{"formula": "bismuthinite (Bi2S3)", "sg": "Pnma", "case": "-2% uniaxial strain along [001]", "xc": "r²SCAN+D3(BJ)", "electron effective mass m* [m_0]": 0.51, "measured": "Bi2S3 (Pnma): electron mass 0.76 m_e (polycrystal, 3.4e+19 carriers per cm³, 295 K)"}
{"formula": "cubic CoBaNaH6", "sg": "F-43m", "xc": "LDA", "electron effective mass m* [m_0]": 0.88}
{"formula": "rhombohedral Zn3Mg4O7", "sg": "R-3m", "case": "at a pressure of 4 GPa", "xc": "LAK", "electron effective mass m* [m_0]": 0.38}
{"formula": "rhombohedral ZnCN2", "sg": "R-3m", "xc": "r²SCAN", "electron effective mass m* [m_0]": 0.67}
{"formula": "orthorhombic C13H16Ru", "sg": "P2_12_12_1", "case": "at a pressure of 2 GPa", "xc": "rVV10", "electron effective mass m* [m_0]": 3.47}
{"formula": "monoclinic ZnN6", "sg": "C2", "xc": "PBEsol", "remark": "doubtful", "electron effective mass m* [m_0]": 1.35}
{"formula": "triclinic ZnAs2F12", "sg": "P-1", "xc": "rev-vdW-DF2", "electron effective mass m* [m_0]": 0.78}
{"formula": "monoclinic NbRbCl6", "sg": "C2/m", "xc": "HSE06", "remark": "doubtful", "electron effective mass m* [m_0]": 2.19}
{"formula": "PbV2O6", "sg": "Pmma", "xc": "r²SCAN", "electron effective mass m* [m_0]": 0.58}
{"formula": "monoclinic Si6H14O5", "sg": "C2", "case": "at a pressure of 3 GPa", "xc": "HLE16", "electron effective mass m* [m_0]": 1.28}
{"formula": "monoclinic C8H18N2Te4", "sg": "C2/m", "xc": "rVV10", "electron effective mass m* [m_0]": 0.88}
{"formula": "SrAuO2", "sg": "C2/m", "xc": "MS-B86bl", "electron effective mass m* [m_0]": 0.57}
{"formula": "SrAg2GeS3Se", "sg": "P2", "xc": "PBEsol+D3", "electron effective mass m* [m_0]": 0.22}
{"formula": "orthorhombic Sc2BiLaO6", "sg": "Pmn2_1", "xc": "r²SCAN", "remark": "doubtful", "electron effective mass m* [m_0]": 1.14}
{"formula": "Ag2HfBr5I", "sg": "I4mm", "xc": "LDA", "electron effective mass m* [m_0]": 0.35}
{"formula": "rhombohedral HfY4Si3O14", "sg": "R-3m", "xc": "r²SCAN", "electron effective mass m* [m_0]": 0.99}
{"formula": "CsKNa2Zn4P4", "sg": "I4mm", "xc": "N12", "electron effective mass m* [m_0]": 0.15}
{"formula": "triclinic C4H10Se", "sg": "P1", "case": "+1.5% biaxial strain in (010), no Poisson relaxation", "xc": "HSE06+D3", "electron effective mass m* [m_0]": 1.02}
{"formula": "triclinic C9H5N", "sg": "P-1", "case": "+3% biaxial strain in (010), no Poisson relaxation", "xc": "HSE06+D3(BJ)", "electron effective mass m* [m_0]": 2.22}
{"formula": "cubic Hg3SnS4", "sg": "P-43m", "case": "+1% isotropic strain within the (001) plane", "xc": "r²SCAN", "electron effective mass m* [m_0]": 0.31}
{"formula": "C16F8I2", "sg": "P21/c", "case": "at 2 GPa", "xc": "rVV10", "remark": "doubtful", "electron effective mass m* [m_0]": 2.40}
{"formula": "trigonal ZrP2O6H2", "sg": "P-3m1", "case": "+1.6% biaxial strain in (0001), no Poisson relaxation", "xc": "r²SCAN+D3(BJ)", "electron effective mass m* [m_0]": 1.00}
{"formula": "BaSr2Ti3O9", "sg": "P-3m1", "case": "+2.4% biaxial strain in the (0001) plane", "xc": "r²SCAN", "electron effective mass m* [m_0]": 0.63}
{"formula": "rhombohedral KHI2", "sg": "R-3m", "xc": "HSE06", "electron effective mass m* [m_0]": 0.42}
{"formula": "rhombohedral CdNiF6", "sg": "R-3", "xc": "PBEsol", "remark": "doubtful", "electron effective mass m* [m_0]": 3.38}
{"formula": "tetragonal GaAu2AsSe4", "sg": "I-4", "xc": "mBJ", "electron effective mass m* [m_0]": 0.37}
{"formula": "monoclinic Mo2WS3Se3", "sg": "Cm", "xc": "r²SCAN+D3(BJ)", "remark": "doubtful", "electron effective mass m* [m_0]": 0.67}
{"formula": "rhombohedral Zn5Cd2S4Se3", "sg": "R3m", "xc": "PBEsol", "electron effective mass m* [m_0]": 0.11}
{"formula": "Hf2Zr2TiO10", "sg": "R3m", "xc": "r²SCAN", "electron effective mass m* [m_0]": 3.55}
{"formula": "rhombohedral HfTeHI", "sg": "R3m", "case": "[1-100], [0001] shear strain component = +6.75%", "xc": "SOGGA11", "remark": "doubtful", "electron effective mass m* [m_0]": 0.71}
{"formula": "C27H22N2O", "sg": "P-1", "case": "at 2 GPa", "xc": "rVV10", "electron effective mass m* [m_0]": 2.00}
{"formula": "tetragonal CdYAsO", "sg": "P4/nmm", "case": "in the YZnAsO lattice", "xc": "PBEsol", "electron effective mass m* [m_0]": 0.95}